Calculated properties

| crystal | symmetry | case | method | remark | result | lab value |
|---|---|---|---|---|---|---|
| SrThBr6 | - | I substituting for Br (next to 2 Th) in a sheet, 1 in 24 | HISS | - | calculated widest band gap in the vicinity of the Fermi level 4.095 eV; calculated energy of the lowest unoccupied state relative to the highest occupied state 4.095 eV | - |
| wolframite-type magnesium molybdate | P2/c | Mn substituting for Mo (Mn(Mo)), 1 in 4 | hybrid DFT (HSE06) | - | calculated energy of the lowest unoccupied state relative to the highest occupied state 1.746 eV; net spin magnetisation per cell 1 Bohr magnetons; maximum local spin moment 2.335 Bohr magnetons | - |
| SrMn2Sb2 | P-3m1 | Ge substituting for Sb (Ge(Sb)), 1 in 12 | PBEsol+DMFT | - | largest screened d-shell local moment in the paramagnetic phase 4.729 Bohr magnetons; max. instantaneous d moment 4.759 Bohr magnetons | - |
| L12 PdCu3 | Pm-3m | - | optB86b-vdW | - | DOS near E_F (about ±0.2 eV) 0.384 states/eV per atom; Fermi-surface average of v_F 6.897 10⁵ m/s | - |
| MgAu2Ga | P6_3/mmc | - | DFT (r2SCAN) | - | cell length a 4.379 Å; c lattice constant 8.698 Å; mass per unit volume 11.22 g/cc; avg. NN distance r_NN 2.707 Å; shortest interatomic distance d_min 2.647 Å | a = 4.402, c = 8.54 Å (297 K, diffraction) |
| CaCu2Al (11-20) | R3m | 6.3 Å film | DFT (r2SCAN) | - | DOS near E_F (about ±0.2 eV) 0.486 states/eV per atom | - |
| Pd3Cu2 | P4/mmm | (110) surface, 7.7 Å film | DFT-PBEsol | - | surface energy σ 1.87 J/m^2 | - |
| Ta5Nb2N7 | P-6m2 | W substituting for Nb (W(Nb)), 25% W | AM05 | - | calculated energy of the lowest unoccupied state relative to the highest occupied state 0.000 eV | - |
| Ta2PdS6 | C2/m | Cl substituting for S (Cl(S)) (site 2 of 3), 1 in 18 | PET-OMAD-S (machine-learned potential) | doubtful: it includes the strain energy of another functional's geometry | substitution energy E_sub -0.20 eV | - |
| Y3AgAl3Ge2 | P-62m | (10-10) surface, 18.1 Å film | vdW-DF-cx | doubtful: it includes the strain energy of another functional's geometry | surface energy σ 1.38 J/m^2 | - |
| ScBiS3 (100) | P2_1/m | 18.3 Å film | DFT-PBEsol | - | electron affinity (EA) 5.89 eV | - |
| Cs2CaI4 | I4/mmm | Cl substituting for I (Cl(I)) (2-fold site), 1 in 20 | DFT-PBEsol | - | substitution energy E_sub -0.71 eV | - |
| Mg2YIn3 | Cmmm | (100) surface, 9.0 Å film | DFT-PBEsol | - | surface energy σ 0.90 J/m^2 | - |
| Nb6Mo5Mn | Immm | - | BEEF-vdW | - | DOS near E_F (about ±0.4 eV) 0.706 states/eV per atom | - |
| Ga7N3Sb3As | P1 | - | hybrid DFT (HSE06) | - | volume per atom 18.9 A^3/atom | - |
| LiGeBiTe3 | P3m1 | (11-20) surface, 4.3 Å film | vdW-DF3-opt2 | - | electron affinity (EA) 3.72 eV | - |